Computed values

Formula & Space group & System & Functional & Remark & Result & measured \\
\hline
AlPt$_9$La$_3$B$_2$ & P$\bar{3}$m1 & La-site Lu (6-fold site), 1 of 6 replaced & DFT-r2SCAN & - & unit-cell edge length a 5.776 angstrom; c 9.259 angstrom; change in cell volume per atom -1.508 % & - \\
Zn$_4$LaMg$_2$ & I4/mmm & - & DFT-HSE06 & - & theoretical band gap 0.00 eV & - \\
TiCo2Pt & P4/mmm & Au substituting for Pt, 25% Au & LAK & - & density of states N(E) averaged over approximately E$_F$ ± 0.4 eV 0.428 states/eV per atom; spin polarization P close to the Fermi level -58.04 %; M$_{tot}$ per cell 6.431 μ_B; maximum site-projected spin moment 1.492 μ_B & - \\
Cd$_2$MgSSe$_2$(010) surface & Cmc2$_1$ & 10.9-Å-thick slab & SCAN & - & IP 6.19 eV & - \\
In$_8$CuAgNi$_2$(110) surface & P422 & 9.3-Å-thick slab & HISS & doubtful & density of states N(E) averaged over approximately E$_F$ ± 0.2 eV 0.451 states/eV per atom & - \\
SrCoO6At & P312 & neutral At interstitial, 27-atom cell & DFT-PBEsol & - & theoretical widest band gap in the vicinity of the Fermi level 0.334 eV; theoretical energy gap between occupied and unoccupied states 0.000 eV & - \\
Sc$_2$SiSe(11$\bar{2}$0) surface & R$\bar{3}$m & 3.8-Å-thick slab & vdW-DF2 & - & IP 4.29 eV & - \\
Ca3Zn9In2Ga & Fmm2 & - & DFT-PBEsol & - & formation energy -0.24 eV per atom & - \\
LaNbO4 & Cmc21 & (010) surface, 14.6 Å film & DFT-HSE06 & - & theoretical band gap 4.48 eV & LaNbO4 (C2/c): optical gap = 4.35 eV (from a fit that allows for excitons, at an unstated temperature, by diffuse reflectance, on a powder) \\
Ca2Pd3Au & R-3m & neutral Ca-on-Au antisite, 24-atom cell, from the pure elements & PET-OMat-S (machine-learned potential) & - & E$_{form}$ 1.41 eV & - \\
NiPt$_4$Fe$_5$(110) surface & Pmmm & 4.3-Å-thick slab & DFT-r2SCAN & doubtful: it includes the strain energy of another functional's geometry & E$_{surf}$ 1.82 J m-2 & - \\
SnCaBa(010) surface & Pnma & 10.5-Å-thick slab & DFT-HSE06 & - & electron affinity χ 2.35 eV & - \\
L21 GaNi$_2$V & - & vanadium-site Ti, 1 of 8 replaced & DFT-r2SCAN & - & unit-cell edge length a 5.753 angstrom; mean distance between the dopant and its 8 nearest neighbours 2.533 angstrom; change in cell volume per atom 0.608 % & - \\
In6N3PAs2 & Cm & neutral In vacancy (site 6 of 6), 36-atom cell, from the pure elements & DFT-HSE06 & doubtful: it includes the strain energy of another functional's geometry & E$_{form}$ 3.02 eV & - \\
Ga$_2$Au$_5$Ca & Immm & - & DFT (LDA) & doubtful: it includes the strain energy of another functional's geometry & formation energy -0.37 eV per atom & - \\
Cu4BeZnGe2Se6Te2 & Pm & - & PET-MAD-S 1.6 (machine-learned potential) & - & V/N 22.4 Å^3/atom & - \\
A15 PtTi$_3$ & - & Pt-site Mo, 1 of 8 replaced & DFT-PBEsol & - & substitution energy 2.91 eV & - \\
VAu6Ag & P4/mmm & neutral Au vacancy (next to 8 Au and 4 V), 32-atom cell, from the pure elements & MACE-MPA-0 (machine-learned potential) & - & E$_{form}$ 0.76 eV & - \\
RhWNb$_6$(100) surface & I4/mmm & 11.4-Å-thick slab & PET-OMAD-S (machine-learned potential) & - & E$_{surf}$ 2.31 J m-2 & - \\
TaTi$_5$C$_5$ & P$\bar{1}$ & - & DFT-r2SCAN & - & density of states N(E) averaged over approximately E$_F$ ± 0.4 eV 0.347 states/eV per atom & - \\
Fe6Co2N & - & (101) film, about 8 Å thick (on the ordered crystal's own axes), with Mn for the outermost Co & PBEsol+DMFT & - & max. long-lived d moment (PM state) 3.841 μ_B; highest instantaneous on-site magnetic moment of the d electrons 3.942 μ_B & - \\
ScZr2In3 & Cmmm & (100) surface, 13.2 Å film & optB88-vdW & doubtful: it includes the strain energy of another functional's geometry & E$_{surf}$ 1.27 J m-2 & - \\
MoNb$_{11}$ & Cmmm & - & BEEF-vdW & - & density of states N(E) averaged over approximately E$_F$ ± 0.4 eV 1.359 states/eV per atom & - \\
Ru$_2$W & I4$_1$/amd & - & DFT-PBEsol & without LO-TO splitting & maximum zone-center phonon frequency (no LO-TO splitting) 233 cm-1 & - \\